| Crystal | Symmetry | Case | Method | Result | experiment |
|---|---|---|---|---|---|
| SnSi₆C₃Ge₄ | Cm | uniaxially strained by +1.5% along [100], zero transverse strain | DFT (r2SCAN) | theoretical bandgap 0.00 eV | - |
| ZrLiGe | I4/mmm | - | DFT (r2SCAN) | DOS within ~0.2 eV of EF 0.360 states/eV per atom | - |
| NaUO₄ | R-3m | - | DFT (r2SCAN) | unit cell dimension a 3.978 Å; unit cell dimension c 17.51 Å; density 6.747 g/cm3; nearest-neighbor distance averaged over all atoms 2.115 Å; smallest first-neighbour distance of oxygen 1.854 Å; longest center-to-vertex distance in the O coordination polyhedron 2.302 Å | a = 3.954, c = 17.66 Å (diffraction) |
| VNbWRu₃ | P4mm | - | optB88-vdW | DOS within ~0.2 eV of EF 0.966 states/eV per atom | - |